InGaN₂ (P3m1); LDA; cell volume per atom: 13.1 A^3/atom
GaAs; GGA-PBE; E_f: -0.37 eV atom⁻¹; vs experimental value: formation enthalpy = -74.1 kJ/mol (zincblende, 298.15 K)
PdNiSi₂ (Pmn2₁); SevenNet-0 (machine-learned potential) (remark: doubtful: it relaxed to a cell whose proportions differ from the given one's by over 8%; without LO-TO splitting); highest optical phonon frequency at Γ: 372 1/cm
Sr₃Pb₃Nb₄S₁₆ (C2/m), lattice fixed to that of Ba₃Pb₃Nb₄S₁₆; GGA-PBEsol; calculated energy gap: 1.61 eV
famatinite-type Cu₃SbSe₄; GGA-PBE; cell volume per atom: 23.5 A^3/atom; vs experimental value: volume = 22.59 Å³/atom (diffraction)
δ-MoN (P6₃mc), +2% equibiaxial strain in (0001); PET-OMat-S (machine-learned potential); strain energy: 12.71 meV/atom; ⟨σ_∥⟩ (tension positive): 9.685 GPa
Cs2Sr2Cl3I3 (P-4m2); GGA-PBEsol; E_f: -2.22 eV atom⁻¹
NiAs-type ScTe, +1% equibiaxial strain in (0001); SCAN; density of states within about 0.2 eV of the Fermi energy: 0.670 states/eV per atom
GeSi₂N₄ (P2₁/m), +0.5% equibiaxial strain in (010); GFN1-xTB (tight binding); conduction-band effective mass: 0.98 mₑ
Co₄SiGe₃ (Cm); GGA-PBEsol; E_f: -0.36 eV atom⁻¹
AuCu₃Sn₄ (Pmma), -1% equibiaxial strain in (001); GGA-PBEsol; cell volume per atom: 19.3 A^3/atom
HgZn₃S₄ (P3m1), sheared by +1.12% between the [11̄00] and [112̄0] axes; GGA-PBEsol; m_h* (harmonic average over directions): 0.499 mₑ; strain energy: 0.214 meV/atom; shear component of the stress tensor: 0.296 GPa
Ge2SiN4 (P21/m), -2% uniaxial strain along [100]; GGA-PBEsol; cell volume per atom: 11.8 A^3/atom
ScGa₂AlN₄ (P3m1), P = 4 GPa; GGA-PBE; cell volume per atom: 11.9 A^3/atom
HfSiO4 (Pmma); SevenNet-l3i5 (machine-learned potential); E_f: -3.02 eV atom⁻¹; vs experimental value: HfSiO4 (hafnon (zircon structure), I41/amd): formation enthalpy = -2050.6 kJ/mol (298 K, drop solution calorimetry)
Hf2GeO6 (Immm); mBJ; calculated minimum direct band gap: 2.933 eV
Ta₂Mo₃C₅ (P6̄m2); GGA-PBEsol; ρ: 11.14 g/cm^3; average distance from each atom to its closest neighbor: 2.190 angstrom; a-axis length: 2.937 angstrom; lattice constant c: 14.17 angstrom; ⟨d⟩ from the Mo site to its 6 NNs: 2.181 angstrom
Ti₃Al₃C₅ (P6₃/mmc), lattice fixed to that of Hf₃Al₃C₅; r²SCAN; density of states within about 0.4 eV of the Fermi energy: 0.143 states/eV per atom
ZnCd₃Te₄ (P4̄3m); LDA; a-axis length: 6.317 angstrom; ρ: 6.013 g/cm^3; average distance from each atom to its closest neighbor: 2.679 angstrom; shortest Zn nearest-neighbour distance: 2.621 angstrom; distance from Zn to its farthest first-shell neighbor: 2.621 angstrom
Ba₂LaTaO₆ (Fm3̄m); GGA-PBEsol; bulk modulus K: 136 GPa
TiGeSi₂O₈ (P3m1), lattice fixed to that of ZrGeSi₂O₈; revTPSS; m_h* (harmonic average over directions): 1.892 mₑ
ReMoS2Te2 (P3m1); PBE+D3(BJ); cell volume per atom: 19.9 A^3/atom
CrSBr (Pmmn); LDA (VWN); highest spin moment of any atom: 2.809 Bohr magnetons; vs experimental value: ordered moment = 3.09 μB (orthorhombic FeOCl-type, for Cr, 1.8 K, neutron powder diffraction)
FeCoPd₂ (Fm3̄m); GGA-PBEsol; E_f: 0.15 eV atom⁻¹